Al2SbAs (#166) by PET-OMat-S (machine-learned potential) -> bulk modulus 53 GPa
Sc4PdNi3 (#166), ε_biax = -2% in the (0001) plane by DFT (r2SCAN) -> density of states within about 0.2 eV of the Fermi level 0.647 states/eV per atom, energy relative to the unstrained cell 8.228 meV/atom, mean in-plane stress, positive in tension -3.946 GPa
CoTiVO4 (Cm) by DFT (r2SCAN) -> density 5.088 g/cm³, mean distance to the nearest neighbour 1.972 Å, lattice constant a 10.64 Å, lattice constant b 2.964 Å, lattice constant c 5.172 Å, β of the conventional cell 117.4 °
BaTa2Sb2O11 (Cm), on the lattice of SrTa2Sb2O11 by DFT (r2SCAN) (remark: doubtful) -> hole mass (harmonic mean over directions) 4.528 m_e
delta-WC, ε_biax = -0.75% in the (11-20) plane by PET-MAD-S 1.6 (machine-learned potential) -> energy relative to the unstrained cell 2.921 meV/atom, mean in-plane stress, positive in tension -5.922 GPa
Zn2AlO4 (I4/mmm) by SevenNet-l3i5 (machine-learned potential) -> lowest optical phonon at the zone centre (negative if imaginary) -198.5 cm⁻¹
Ti3VMo4Pd4 (#2) by DFT (PBEsol) -> longitudinal speed of sound in a polycrystal 5.876 km/s, transverse speed of sound in a polycrystal 3.031 km/s, elastic Debye temperature 410.5 K
La2AlLuO6 (Pm), +2% uniaxial strain along [001], other dimensions held by DFT (PBEsol) -> mean electron effective mass 0.52 m_e
Pd2Sb (Cmc21) by HSEsol -> calculated band gap 0.00 eV
Zn4InPbSi2As8 (#38), uniaxial strain ε = +2% along [010] by DFT (r2SCAN) -> density of states within about 0.4 eV of the Fermi level 0.305 states/eV per atom, energy relative to the unstrained cell 1.963 meV/atom, uniaxial stress, positive in tension 1.601 GPa
Sr3SiO (#74), ε_biax = -0.5% in the (100) plane by hybrid DFT (HSE06) -> calculated smallest direct gap 0.607 eV, energy relative to the unstrained cell 0.535 meV/atom, mean in-plane stress, positive in tension -0.604 GPa; vs measured: unstrained Sr3SiO (Pnma): band gap = 0.84 eV (powder, diffuse reflectance)
Cu2ZnSiS4 (#31), uniaxial strain ε = +1.5% along [001] by MGGAC -> median energy of the optical transitions 6.788 eV
Pd3Au3In2 (#47), uniaxial strain ε = -1.5% along [001] by DFT (r2SCAN) (remark: doubtful: the k-mesh, or the interpolation on it, may be too coarse) -> density of states within about 0.2 eV of the Fermi level 0.365 states/eV per atom
Na2HgSiSSe3 (#8) by MACE-MPA-0 (machine-learned potential) (remark: without LO-TO splitting) -> highest zone-center phonon frequency 482 cm-1
C4H8N10O8 (#2), P = 1.5 GPa by rVV10 (remark: doubtful) -> hole mass (harmonic mean over directions) 3.659 m_e
Sc3FeIn (#221) by DFT (r2SCAN) -> bulk modulus 70 GPa
TaAg8 (#139) by DFT (PBEsol) -> volume 16.8 Å³/atom
AuBiAs (#198) by DFT (PBEsol) -> formation energy -0.02 eV/atom
Ca3MgC4N8 (R-3m) by DFT (PBEsol) -> elastic constant C13 57.27 GPa, elastic constant C33 236.4 GPa, elastic constant C44 7.11 GPa, Poisson's ratio (Hill average) 0.374
eta-AuSn4 (#68), uniaxial strain ε = +1.2% along [100] by DFT (PBEsol) (remark: doubtful) -> energy relative to the unstrained cell 0.483 meV/atom
Au6ZnGa (#47) by PET-OMat-S (machine-learned potential) (remark: doubtful: it relaxed to a cell whose proportions differ from the given one's by over 8%) -> energy relative to the Fmmm order -0.267 meV/atom
Ba2BiNbO6 (C2/m) by DFT (PBEsol) -> mean electron effective mass 0.48 m_e
Sr4Ca2SnGeS8 (#12) by N12-SX -> calculated smallest direct gap 2.687 eV
Ag2CdSiS3Te (#6) by hybrid DFT (HSE06) -> calculated band gap 1.46 eV